- LiNa3Br4 (Pm-3m): PET-OMAD-S (machine-learned potential) E_f -1.6 eV atom⁻¹
- VZrGe2 (P4/mmm): DFT-LDA E_f -0.3 eV atom⁻¹
- CuAgI2 (I4/mcm): DFT (r2SCAN) E_f 0.1 eV atom⁻¹
- ZnCaO2 (I4_1/amd): DFT (r2SCAN) E_f -2.4 eV atom⁻¹
- W2Ta (I4/mmm): rev-vdW-DF2 E_f -0.1 eV atom⁻¹
- SnCuPdSb (P3m1): DFT (PBEsol) E_f -0.3 eV atom⁻¹
- zinc-blende BN: DFT (r2SCAN) (remark: doubtful: it includes the strain energy of another functional's geometry) E_f -1.3 eV atom⁻¹ [measured: formation enthalpy = -266.1 kJ/mol (cubic (c-BN), 298 K)]
- δ′-NbN (P63/mmc): vdW-DF E_f -1.3 eV atom⁻¹ [measured: NbN (phase not stated): formation enthalpy = -237.7 kJ/mol (298 K)]
- rock-salt HfC: PBEsol+SOC (remark: doubtful: it includes the strain energy of another functional's geometry) E_f -1.0 eV atom⁻¹ [measured: formation enthalpy = -230.3 kJ/mol (B1, 298 K)]
- Pt3Zr (P6_3/mmc): DFT (r2SCAN) E_f -1.1 eV atom⁻¹
- CdScGe (P6_3mc): SevenNet-l3i5 (machine-learned potential) E_f -0.4 eV atom⁻¹
- Cd2TlCa3 (P-3m1): DFT (PBEsol) E_f -0.4 eV atom⁻¹
- HfTiSiGe (Cmm2): DFT (PBEsol) E_f -0.5 eV atom⁻¹
- calcite LuBO3: DFT (PBEsol) E_f -3.1 eV atom⁻¹
- Al3Sr2BaGe3H3 (R3): PET-OMAD-S (machine-learned potential) E_f -0.5 eV atom⁻¹
- TiAgAl2 (P4/mmm): PET-OMAD-S (machine-learned potential) E_f -0.3 eV atom⁻¹
- Sn2CuAu (P-3m1): DFT (PBEsol) E_f -0.2 eV atom⁻¹
- Al2GaInP4 (I-42m): DFT-LDA E_f -0.5 eV atom⁻¹
- In2GaP3 (I-4m2): PET-OMAD-S (machine-learned potential) E_f -0.3 eV atom⁻¹
- SnS (P4_2/mmc): DFT (PBEsol) E_f -0.2 eV atom⁻¹ [measured: SnS (Pnma): formation enthalpy = -100 kJ/mol (298 K)]
- TaSiAs (P4/nmm): DFT (r2SCAN) E_f -0.5 eV atom⁻¹
- wurtzite CdSe: DFT (r2SCAN) E_f -0.8 eV atom⁻¹ [measured: formation enthalpy = -140 kJ/mol, or -0.75 eV/atom (298 K, thermochemical tables)]
- half-Heusler CoTiAs: PET-OMat-S+D3(BJ) (machine-learned potential) E_f -0.9 eV atom⁻¹
- Li8ICl7 (Fm-3m): DFT (PBEsol) E_f -1.8 eV atom⁻¹